Calculated properties

DFT (PBEsol) run on K5AgSe3 [P-62m] finished: calculated minimum direct band gap = 1.109 eV
DFT (PBEsol) run on TiSSe, freestanding sheet, on the lattice of SnSSe finished: calculated minimum direct band gap = 0.310 eV
optB88-vdW run on GST124, freestanding sheet finished: calculated minimum direct band gap = 0.573 eV
HSE06@PBE run on alpha-magnesium chloride, +3% biaxial strain in the (0001) plane, other dimensions held finished: calculated minimum direct band gap = 6.581 eV [measured: unstrained MgCl2 (R-3m): band gap = 9.2 eV]
GW (G0W0 from PBE) run on 1T-hafnium diselenide [P-3m1], +3.6% shear strain between [11-20] and [0001] finished: calculated minimum direct band gap = 1.992 eV [measured: unstrained HfSe2 (1T, P-3m1): smallest direct gap = 2.02 eV (reflectivity)]
HSE06+D3(BJ) run on GeSi2N4 [Pm], -1% uniaxial strain along [010] finished: calculated minimum direct band gap = 5.521 eV
GLLB-SC run on TiZrS4 [P3m1] finished: calculated minimum direct band gap = 1.105 eV
DFT-LDA run on Ba2TiHfO6 [P4/mmm], at 4 GPa finished: calculated minimum direct band gap = 1.960 eV
DFT (PBE) run on FePI [Pmn2_1], -1% uniaxial strain along [010] finished: calculated minimum direct band gap = 0.794 eV
rev-vdW-DF2 run on SnZr3O8 [Amm2], on the lattice of CeZr3O8 finished: calculated minimum direct band gap = 2.594 eV
DFT-LDA run on InGa2Al2N5 [Cm], +1.6% uniaxial strain along [001] finished: calculated minimum direct band gap = 1.598 eV
hybrid DFT (HSE06) run on lithium iodate [P6_3], +2% uniaxial strain along [0001] finished: calculated minimum direct band gap = 4.980 eV